Ti2Si3 (Pmmn), (112) surface | RPBE (remark: on (112), next to Si and Ti) | final-state energy E<sub>FS</sub> for H<sub>2</sub> dissociation (adjacent fragments, RPBE): -0.25 eV
Cs3MgF5 (I4/mcm) | r2SCAN meta-GGA | calculated band gap E<sub>g</sub>: 5.90 eV
Sc2GaAl (Fm-3m) | DFT (PBEsol) | elastic shear modulus: 39 GPa | Young's modulus: 101 GPa
Rb2VO3 (Cmce) | r2SCAN+U | calculated direct gap E<sub>g</sub>^dir: 1.25 eV | calculated band gap with SOC: 1.25 eV
triclinic La<sub>17</sub>Sc<sub>6</sub>SbO<sub>36</sub> (P1), (1-20) surface plane | DFT (PBEsol) (remark: may be polar) | surface energy σ: 0.96 J/m²
orthorhombic YAlN<sub>2</sub> (Pmc2<sub>1</sub>), (110) surface plane | r2SCAN meta-GGA | electron affinity χ from a semilocal functional: 1.24 eV | VBM depth below vacuum (semi-local functional): 3.25 eV
trigonal Na<sub>2</sub>Pb<sub>2</sub>S<sub>3</sub> (P-3m1) | r2SCAN+rVV10 | net spin moment: 0.00 μB per atom
SrFeSbO5 (Pbam) | r2SCAN meta-GGA | E<sub>f</sub>: -2.06 eV/atom
hafnon (hafnium silicate) | r2SCAN meta-GGA | bulk modulus B: 237 GPa
trigonal LuCuS<sub>2</sub> (P3m1) | derived from HSE06, and from the study of doping limits (r2SCAN, against HSE06's band edges) | energy span from the hole-doping limit to the electron-doping limit: 1.09 eV
HoRuSi2 (P21/m) | r2SCAN meta-GGA (remark: +1.70 eV on another face) | difference in adsorption energy (H minus CO) at the r2SCAN level: 0.81 eV
monoclinic Mg<sub>31</sub>Ru<sub>32</sub>TlP<sub>32</sub> (Cm) | DFT (PBEsol) | mass per unit volume: 6.18 g/cm³ | energy relative to competing phases: 18 meV atom⁻¹ | total DOS at the Fermi energy: 0.43 per eV per atom
cubic Bi<sub>12</sub>SnO<sub>20</sub> (I23), start: r²SCAN | G₀W₀@r2SCAN | minimum over k of E<sub>c</sub>(k) − E<sub>v</sub>(k) in r2SCAN-based G0W0: 4.15 eV | E<sub>g</sub>,dir − E<sub>g</sub> (G0W0 on r2SCAN): 0.41 eV
orthorhombic Nb<sub>3</sub>VC<sub>4</sub> (Cmmm) | r2SCAN meta-GGA | maximum local moment m<sub>max</sub>: 0.84 μB | J<sub>s</sub>: 0.00 T | Fermi-level spin polarization magnitude: 0.00 % | ferromagnetic stabilization energy relative to the lowest competing magnetic order: -17 meV per magnetic atom
gamma-Ni<sub>31</sub>Si<sub>12</sub>, Cl<sub>i</sub> defect | r2SCAN meta-GGA | change in cell volume induced by one extra chlorine atom: 24.2 Å^3 | ΔM<sub>tot</sub> of the cell on adding one Cl atom: 0.00 μB
monoclinic WSiO<sub>5</sub> (C2/c) | HSE06 hybrid DFT | E<sub>f</sub>: -2.21 eV/atom
trigonal W<sub>2</sub>Al (P-3m1) | RPBE (remark: −1.37 eV on another face) | RPBE-calculated nitrogen adsorption energy ΔE_N*: -1.77 eV
tetragonal LaAgSb<sub>2</sub> (P4/nmm) | r2SCAN+rVV10 | bulk modulus B: 69 GPa; vs measured: bulk modulus = 67.5 GPa (tetragonal ZrCuSiAs-type, powder, 300 K, synchrotron XRD under pressure)
LaGe3 (Cmcm) | r2SCAN+rVV10 | E<sub>f</sub>: -0.52 eV/atom
orthorhombic Y<sub>2</sub>TlPb<sub>3</sub> (Cmmm) | r2SCAN meta-GGA | net spin moment: 0.00 μB per atom
orthorhombic Ti<sub>3</sub>VC<sub>4</sub> (Cmmm) | r2SCAN meta-GGA | E<sub>f</sub>: -0.87 eV/atom
monoclinic P<sub>2</sub>S<sub>7</sub> (P2<sub>1</sub>/c), (010) surface plane | RPBE | RPBE-calculated hydrogen adsorption energy ΔE_H*: 0.83 eV
rhombohedral Ti<sub>4</sub>ZnN<sub>2</sub> (R-3m) | r2SCAN meta-GGA | calculated band gap E<sub>g</sub>: 0.00 eV
InGaBi2 (I-42d) | r2SCAN meta-GGA | bulk modulus B: 39 GPa
orthorhombic copper gallium oxide (Pna2<sub>1</sub>), (320) surface plane | r2SCAN meta-GGA | surface energy σ: 0.94 J/m²
orthorhombic Sc<sub>7</sub>Ge<sub>2</sub>Te<sub>2</sub> (Imm2) | r2SCAN meta-GGA | V/N: 22.4 Å3/atom
tetragonal Sr<sub>5</sub>Sn<sub>2</sub>Bi (I4/mcm) | DFT (PBEsol) | V/N: 36.3 Å3/atom
orthorhombic W<sub>2</sub>Mo<sub>3</sub>Si<sub>3</sub> (Ibam), (100) surface plane | r2SCAN meta-GGA | surface energy σ: 2.64 J/m²
ZrFeSi (Pnma), (101) surface | r2SCAN meta-GGA | surface energy σ: 2.25 J/m²
tetragonal CaAg<sub>2</sub>Au (I4/mmm) | r2SCAN meta-GGA | net spin moment: 0.00 μB per atom
Ni2NbBO6 (Pnma) | HSE06 hybrid DFT | net spin moment: 0.00 μB per atom
tetragonal Tb<sub>2</sub>NiAl<sub>4</sub>Si<sub>2</sub> (I4/mmm) | r2SCAN meta-GGA | E<sub>f</sub>: -0.67 eV/atom